Computed values

crystal	space group	system	observed	functional	result
In4AlGaSe3S3	Cm, no. 8	external pressure of 1.5 GPa	-	PBE+D3(BJ)	lattice constant a 11.45 angstrom; lattice parameter b 3.870 angstrom; length of lattice vector c 12.79 angstrom; mass per unit volume 5.581 g/cm^3; average nearest-neighbor distance 2.542 angstrom; d_min(Se–first shell) 2.609 angstrom
TaNbO4	Pmmm	at 9 GPa	-	r²SCAN	lattice constant a 2.845 angstrom; lattice parameter b 6.936 angstrom; length of lattice vector c 6.942 angstrom; mass per unit volume 8.190 g/cm^3; average nearest-neighbor distance 1.981 angstrom; d_min(O–first shell) 1.959 angstrom
YInF6	P4/mmm	-1.5% biaxial strain in the (110) plane	-	r²SCAN	lattice constant a 4.255 angstrom; length of lattice vector c 8.342 angstrom; mass per unit volume 3.495 g/cm^3; average nearest-neighbor distance 2.088 angstrom; d_min(In–first shell) 2.023 angstrom; longest In–neighbour distance in the first coordination sphere 2.127 angstrom
rutile titanium dioxide	-	-	a = 4.593 Å (rutile), density = 4.25 g/cm³ (rutile, synthetic)	GGA-PBEsol	lattice constant a 4.594 angstrom; length of lattice vector c 2.943 angstrom; mass per unit volume 4.271 g/cm^3; average nearest-neighbor distance 1.944 angstrom; d_min(O–first shell) 1.944 angstrom; longest O–neighbour distance in the first coordination sphere 1.977 angstrom